First-principles data

Compound & Symmetry & Theory & Remark & Result & experiment \\
\hline
Sc2NiAlO6 & R3 & SevenNet-l3i5 (machine-learned potential) & - & wavenumber of the lowest-lying optical phonon at the Brillouin zone centre (negative if imaginary) 189.4 cm^-1 & - \\
PdCuSn$_{4}$ & P4/mmm, tetragonal & HSE & - & wavenumber of the lowest-lying optical phonon at the Brillouin zone centre (negative if imaginary) 61.76 cm^-1 & - \\
Ag$_{2}$TcFCl$_{5}$ & I4mm, tetragonal & SevenNet-0 (machine-learned potential) & doubtful: it relaxed to a cell whose proportions differ from the given one's by over 8% & wavenumber of the lowest-lying optical phonon at the Brillouin zone centre (negative if imaginary) -70.74 cm^-1 & - \\
CoNi$_{3}$Cu$_{4}$ & P$\bar{4}$m2, tetragonal & PET-OMat-S (machine-learned potential) & - & wavenumber of the lowest-lying optical phonon at the Brillouin zone centre (negative if imaginary) 131.7 cm^-1 & - \\
vacancy-ordered double perovskite cesium hexachloroplatinate & Fm$\bar{3}$m, cubic & GGA-PBEsol & - & wavenumber of the lowest-lying optical phonon at the Brillouin zone centre (negative if imaginary) 49.18 cm^-1; mean electronic dielectric constant ε$_{∞}$ 3.245; zero-frequency electronic refractive index (directional average) 1.801; double refraction (n$_{e}$ − n$_{o}$) 0.000 & refractive index 1.757 (on a powder) \\
GeBi2Te4 & I-4m2 & SevenNet-l3i5 (machine-learned potential) & - & wavenumber of the lowest-lying optical phonon at the Brillouin zone centre (negative if imaginary) -80.67 cm^-1 & - \\
Cu$_{2}$ZnHfS$_{4}$ & I$\bar{4}$, tetragonal & PET-OMat-S (machine-learned potential) & - & wavenumber of the lowest-lying optical phonon at the Brillouin zone centre (negative if imaginary) 64.04 cm^-1 & - \\
BaNiCu$_{2}$ & R$\bar{3}$m, rhombohedral & GGA-PBEsol & - & wavenumber of the lowest-lying optical phonon at the Brillouin zone centre (negative if imaginary) 49.12 cm^-1 & - \\
CdSnSTe & P2$_{1}$/m, monoclinic & PET-OMAD-S (machine-learned potential) & - & wavenumber of the lowest-lying optical phonon at the Brillouin zone centre (negative if imaginary) 40.35 cm^-1 & - \\
NiPd$_{2}$Co & I4/mmm, tetragonal & GGA-PBEsol & - & wavenumber of the lowest-lying optical phonon at the Brillouin zone centre (negative if imaginary) 140.8 cm^-1 & - \\
C$_{4}$H$_{5}$N$_{3}$O$_{5}$ & P$\bar{1}$, triclinic & rVV10 & - & wavenumber of the lowest-lying optical phonon at the Brillouin zone centre (negative if imaginary) 68.12 cm^-1 & - \\
Pb$_{2}$Ga$_{2}$O$_{5}$ & Immm, orthorhombic & SevenNet-l3i5 (machine-learned potential) & - & wavenumber of the lowest-lying optical phonon at the Brillouin zone centre (negative if imaginary) -83.46 cm^-1 & - \\